First-principles data

At the sX-LDA level, BaCaAl₂O₅ (Cm) shows a calculated energy band gap of 4.2 eV.
According to PBEsol, Nb₈Co (Fmmm) (at a pressure of 4 GPa) has a density of states N(E) averaged over approximately E_F ± 0.2 eV of 0.947 states/eV per atom and a maximum local spin moment of 0.112 Bohr magnetons.
According to LDA, Hf₅S₆Te₄ (P3m1) has a density of states N(E) averaged over approximately E_F ± 0.4 eV of 0.268 states/eV per atom.
At the r2SCAN level, Al₅P₂BiSb₂ (R3m) (remark: doubtful) shows an electron band mass of 0.24 m0.
In the lab, MgGeO3 (Pbca) shows an optical gap of 5.68 eV (polycrystal, 295 K, diffuse reflectance). According to PBEsol, post-perovskite MgGeO3 (Cmcm) has a calculated E_g^dir of 2.722 eV.
At the MS-PBEl level, V₃Mn₄Ge (R-3m) (remark: doubtful: it includes the strain energy of another functional's geometry) shows a heat of formation of -0.3 eV/atom.
Experimentally, Cd0.5Zn0.5S0.5Se0.5 (wurtzite, P63mc) has a band gap of 2.43 eV (film, 300 K, optical transmission). According to SCAN, CdZnSSe (P63mc) (on the lattice of MgZnSSe) has a calculated energy band gap of 1.8 eV.
At the r2SCAN level, Y6Si2PTe3 (C2/m) (+2% biaxial strain in the (001) plane) shows a calculated energy band gap of 0.0 eV.
At the PET-OMat-S (machine-learned potential) level, InGeP (R3m) shows a C44 of 11.26 GPa, a VRH Poisson's ratio of 0.268, a longitudinal acoustic velocity (polycrystalline average) of 3.313 km s⁻¹, an isotropic aggregate V_S of 1.867 km s⁻¹ and a Debye temperature from elastic constants of 215.0 K.
At the r2SCAN level, K5CoSeO2 (P4/mmm) shows an electron band mass of 0.74 m0.
At the r2SCAN level, In₃B₂As₂Sb₃ (R3m) shows a heat of formation of 0.4 eV/atom.
According to EAM (force field), PdNi₃ (I4/mmm) has a lowest optical phonon frequency at Γ (imaginary shown as negative) of 114.6 1/cm.
According to r2SCAN, Ag10Te4SeS (C2) (at 4.5 GPa) has a distance from tellurium to the furthest atom in its first coordination sphere of 3.129 Å and a volume change of -9.513 %.
At the PBEsol level, Hf₂PdNi₃Al₂ (P3m1) (-1% [11-20] uniaxial strain) shows an average volume per atom of 15 Å^3/atom.
At the r2SCAN level, NaBaHfNbO₆ (F-43m) shows an electron band mass of 0.53 m0.
At the MACE-MPA-0 (machine-learned potential) level, Ni₃Au (P6₃/mmc) shows an average volume per atom of 13 Å^3/atom.
According to LDA, Li2MgBr4 (Cmmm) has an average volume per atom of 22 Å^3/atom.
According to PBEsol+DMFT, Cr4ZrSe8 (P-3m1) (+0.75% biaxial strain in the (0001) plane) has a calculated energy band gap of 0.0 eV.
At the HISS level, CaGa2Se2Te2 (Cccm) shows an average volume per atom of 29 Å^3/atom.
At the r2SCAN level, AgBi₃O₆ (P2/m) shows an average volume per atom of 15 Å^3/atom.
At the HSE06+BSE level, SrTeF₆ (C2/m) shows an electron–hole binding energy of the lowest direct excitonic state of 2.017 eV, an energy of the first bright exciton of 3.653 eV and a n_BSE(589 nm) of 1.664.
When unstrained InN (Fm-3m) is measured, the bulk modulus is 170 GPa. According to rev-vdW-DF2, rock-salt InN (Fm-3m) (on the lattice of HfN) has a bulk modulus B of 299 GPa.
According to PET-OMat-S (machine-learned potential), MnIn2SnO6 (R3) (-1.5% biaxial strain in the (10-10) plane) has an average volume per atom of 13 Å^3/atom.
According to HSE06, Li3MoO3H3 (R3) has a calculated E_g^dir of 4.287 eV.